First-principles data

r2SCAN run on BaGe₂NbN₅ [R3m] finished: calculated band gap = 1.16 eV
HSE06 run on La4Y4Sc7AlO24 [P1] finished: calculated band gap = 6.09 eV
r2SCAN run on In₄W₂CON₆ [P3₁] finished: calculated band gap = 1.82 eV
HSE06 run on β-TeO₂ [Pbca] finished: calculated band gap = 3.29 eV; vs measured: optical gap 3.7 eV (optical absorption)
HSE06 run on Mn₃MoN₄ [Pmn2₁] finished: calculated band gap = 2.27 eV
HSE06 run on MgSO₃·5H₂O [P1] finished: calculated band gap = 6.05 eV
r2SCAN run on Ca₃ZrGe₃TeO₁₄ [R3̄m] finished: calculated band gap = 3.10 eV
r2SCAN run on BaGa3SbO5 [P-1] finished: calculated band gap = 0.00 eV
r2SCAN+U+rVV10 run on Ti₃As₂O₉ [P2₁], NM calculation finished: calculated band gap = 2.62 eV
r2SCAN+rVV10 run on ScInTe₂ [R3̄m] finished: calculated band gap = 0.00 eV
r2SCAN run on Ca₂Sc₂O₅ [C2/m] finished: calculated band gap = 4.18 eV
HSE06 run on Sb₂Te₃ [Pbcn] finished: calculated band gap = 0.33 eV; vs measured: Sb2Te3 (phase not stated): band gap 0.3 eV (approximate value, p-type)
HSE06 run on Na₃LaOs₂Si₂O₁₂ [C2] finished: calculated band gap = 2.36 eV
r2SCAN run on CuC [Immm], no spin finished: calculated band gap = 0.00 eV
r2SCAN run on LiReO₄ [P4₂/mnm] finished: calculated band gap = 4.86 eV
HSE06 run on BaAgNiMn₃F₁₁ [R3c] finished: calculated band gap = 3.73 eV
HSE06 run on Ba₂GaSi₂O₇Cl [P4bm] finished: calculated band gap = 5.96 eV
HSE06 run on CmSI [R3̄m] finished: calculated band gap = 3.38 eV
r2SCAN run on B₂O₃ [P6₁] finished: calculated band gap = 8.31 eV; vs measured: B2O3 (amorphous): optical gap 7.2 eV (UV absorption edge)
HSE06 run on ZrAuGa [F-43m] finished: calculated band gap = 0.91 eV
HSE06 run on Cs₄K₄CrO₅(N₃)₃F [P1] finished: calculated band gap = 1.55 eV
r2SCAN run on Na₄Cu₂NiF₁₀ [P2₁] finished: calculated band gap = 0.77 eV
HSE06 run on Cr₂UO₆ [P3̄1m] finished: calculated band gap = 2.73 eV
HSE06 run on Sr₂CaH₆ [Pnma] finished: calculated band gap = 4.08 eV
r2SCAN run on LiMn₂Ga [F4̄3m] finished: calculated band gap = 0.00 eV
PBEsol run on Co₂Ni₆Cu₂H₅ [P3̄m1] finished: calculated band gap = 0.00 eV
DD-RSH-CAM run on AlPO4 [Pnma] finished: calculated band gap = 10.49 eV; vs measured: AlPO4 (phase not stated): optical gap 8.1 eV
HSE06 run on SrPrMn₂O₅F [P2₁] (remark: 4f levels left out) finished: calculated band gap = 0.00 eV
HSE06 run on TiB₄O₈ [Pnma] finished: calculated band gap = 3.88 eV
r2SCAN run on ZrFeSn₂ [Pmmn] finished: calculated band gap = 0.00 eV
r2SCAN+U+rVV10 run on NiW₂O₇ [P1̄] finished: calculated band gap = 2.16 eV
HSE06 run on Li₂Al₃AsS₄ [I4̄m2] finished: calculated band gap = 2.75 eV